Computed values

Nb2 S6 V1 (space group P-31m) by r2SCAN+D3(BJ) → volume 19.0 Å³ per atom
Au5 Y3 (space group P-62m) by optB88-vdW → volume 22.2 Å³ per atom
Ca1 O3 (space group Aea2) by r2SCAN → volume 12.1 Å³ per atom
O6 Sb1 Sc1 Sr2 (space group P2<sub>1</sub>/c) by r2SCAN+rVV10 → volume 12.9 Å³ per atom
As2 Au1 Cs5 (space group R-3m) by r2SCAN → volume 40.4 Å³ per atom
Cu1 Pt1 Rh1 Ti1 (space group P-1) by PET-OMat-S (machine-learned potential) → volume 14.1 Å³ per atom
rock-salt yttrium nitride (space group Fm-3m) by MS-B86bl → volume 14.8 Å³ per atom; vs experimental value: volume 14.50 Å³/atom (diffraction)
Cd1 Hg1 Mg2 Te8 Zn4 (space group Amm2) by PBEsol → volume 30.6 Å³ per atom
Ge2 Hf1 O8 Zr1 (space group P-1) by PBEsol → volume 10.9 Å³ per atom
Al1 As1 Ga1 Sb1 (space group Cm) by LDA → volume 25.4 Å³ per atom
Hf1 P2 Pd2 (space group P-3m1) by r2SCAN → volume 16.3 Å³ per atom
Nb1 O4 V1 (space group Pmc2<sub>1</sub>) by r2SCAN → volume 12.2 Å³ per atom
Ba1 O4 Sr1 Zn2 (space group Amm2) by rigid-ion Morse (force field) → volume 14.7 Å³ per atom
Ge2 Ta2 Ti1 Zr1 (space group Cmcm) by SOGGA11 → volume 18.6 Å³ per atom
diplatinum silicide (space group I4/mmm) by PET-OMat-S (machine-learned potential) → volume 15.7 Å³ per atom; vs experimental value: volume 15.49 Å³/atom (diffraction)
Hg5 Se1 Te4 (space group I-4) by PET-OMAD-S (machine-learned potential) → volume 33.4 Å³ per atom
Be2 P4 Si1 Sn1 (space group I-4) by PET-OMat-S+D3(BJ) (machine-learned potential) → volume 17.7 Å³ per atom
Ti5 V7 (space group P-3m1) by r2SCAN → volume 15.0 Å³ per atom
Co2 Ti2 Y1 (space group I4/mmm) by SevenNet-0 (machine-learned potential) (remark: doubtful: it relaxed to a cell whose proportions differ from the given one's by over 8%) → volume 16.9 Å³ per atom
Be1 Ge2 Mg1 P4 (space group C2) by r2SCAN → volume 19.7 Å³ per atom
Al2 As1 Ga2 P3 (space group Cmm2) by BLYP+D3(BJ) → volume 21.1 Å³ per atom
ThAu2In (space group Fm-3m) by PET-OMat-S (machine-learned potential) → volume 23.1 Å³ per atom; vs experimental value: volume 22.09 Å³/atom (diffraction)
Cr1 Mn1 Ti1 V1 (space group P4mm) by r2SCAN → volume 12.6 Å³ per atom
Hf1 Sc2 Zn6 Zr3 (space group I4mm) by r2SCAN → volume 18.2 Å³ per atom
Bi4 Pd1 Rh1 (space group P4/mmm) by PET-OMat-S (machine-learned potential) → volume 26.2 Å³ per atom
nickel selenite (space group Pnma) by PET-OMat-S (machine-learned potential) (remark: not the ground state) → volume 11.4 Å³ per atom
Bi8 S2 Se1 Te3 (space group Pm) by GFN1-xTB (tight binding) (remark: doubtful: it relaxed to a cell whose proportions differ from the given one's by over 8%) → volume 28.4 Å³ per atom
Ga2 Ge4 La3 (space group C2/m) by PET-MAD-S 1.6 (machine-learned potential) → volume 23.8 Å³ per atom
CaLa2Pt2PdSn3 (space group Amm2) by PET-OMat-S (machine-learned potential) → volume 23.7 Å³ per atom
titanium nitride (space group P-62m) by MACE-MPA-0 (machine-learned potential) → volume 10.5 Å³ per atom; vs experimental value: TiN (Fm-3m): volume 9.51 Å³/atom (diffraction)
Ge1 Mn1 Ni1 (space group Pnma) by PBEsol → volume 12.4 Å³ per atom
BaSnO3 (space group R-3) by r2SCAN+D3(BJ) → volume 16.0 Å³ per atom; vs experimental value: BaSnO3 (Pm-3m): volume 13.87 Å³/atom (diffraction)